formula; symmetry; observed; functional; remark; result
AlSb; F-43m; highest zone-centre phonon 319 cm⁻¹ (infrared reststrahlen reflectivity); DFT (PBEsol); without LO-TO splitting; highest Γ-point phonon frequency 311 cm^-1
Sn; Fm-3m; -; DFT (LDA); -; "DOS within ~0.2 eV of E_F 0.510 states/eV per atom; avg. Fermi velocity v_F 15.40 10⁵ m/s"